ordered Mg₀.₅Zn₀.₅O (space group #156) was studied in DFT (r2SCAN), where its ε_elec from r2SCAN equals 3.44.
AsS₂Sb₂ (space group #12) was studied in DFT (r2SCAN), where its ε_elec from r2SCAN equals 14.57.
In the lab, BP (F-43m) shows an electronic permittivity of 8.2 (zinc-blende). Within DFT (r2SCAN), zinc blende boron phosphide is found to have an ε_elec from r2SCAN of 8.74.
ZrTe4 (space group P21/m) was studied in DFT (r2SCAN), where its ε_elec from r2SCAN equals 16.32.
Within DFT (r2SCAN), InAsO₄ (indium arsenate) (space group #14) is found to have an ε_elec from r2SCAN of 4.44.
Within DFT (r2SCAN), NaSe₂Sm (space group #166) is found to have an ε_elec from r2SCAN of 5.53.
Within DFT (r2SCAN), SSiTe (space group #14) is found to have an ε_elec from r2SCAN of 6.18.
AlGeTe (space group #166) was studied in DFT (r2SCAN), where its ε_elec from r2SCAN equals 8.60.
Ba₂S₄Zr (space group #139) was studied in DFT (r2SCAN), where its ε_elec from r2SCAN equals 6.43.
Within DFT (r2SCAN), Cd₃S₂Se (space group #44) is found to have an ε_elec from r2SCAN of 5.84.
Ba₄Bi₃Lu₃O₁₈Sr₂ (space group #8) was studied in DFT (r2SCAN), where its ε_elec from r2SCAN equals 4.54.
Within DFT (r2SCAN), Bi₄Cl₂O₅ (space group #14) is found to have an ε_elec from r2SCAN of 4.58.
Within DFT (r2SCAN), BaCuScS3 (space group Cmcm) is found to have an ε_elec from r2SCAN of 6.87.
Within DFT (r2SCAN), CuScSrTe₃ (space group #62) is found to have an ε_elec from r2SCAN of 9.66.
OPrSbZn (space group #129) was studied in DFT (r2SCAN), where its ε_elec from r2SCAN equals 10.31.
Within DFT (r2SCAN), Ca₂NbO₆Sc (space group #14) is found to have an ε_elec from r2SCAN of 4.53.
Within DFT (r2SCAN), ordered In₀.₇₅Al₀.₂₅P (space group #215) is found to have an ε_elec from r2SCAN of 8.91.
In experiments on SiC (P63mc), the electronic permittivity is 6.84 (along c, long-wavelength limit of Cauchy fit to measured indices). wurtzite silicon carbide was studied in DFT (r2SCAN), where its ε_elec from r2SCAN equals 6.59.
Within DFT (r2SCAN), NaY(SeO3)2 (space group Pna21) is found to have an ε_elec from r2SCAN of 3.26.
Within DFT (r2SCAN), PbSb2O6-type calcium metaantimonate is found to have an ε_elec from r2SCAN of 3.37.
Within DFT (r2SCAN), Ba2In2O5 (space group Ima2) is found to have an ε_elec from r2SCAN of 4.16.
Sc₂Se₄Zn spinel was studied in DFT (r2SCAN), where its ε_elec from r2SCAN equals 8.01.
Within DFT (r2SCAN), Ba₂Lu₂O₅ (space group #46) is found to have an ε_elec from r2SCAN of 3.79.
Within DFT (r2SCAN), As₄S₅ (tetraarsenic pentasulfide) (space group #4) is found to have an ε_elec from r2SCAN of 5.90.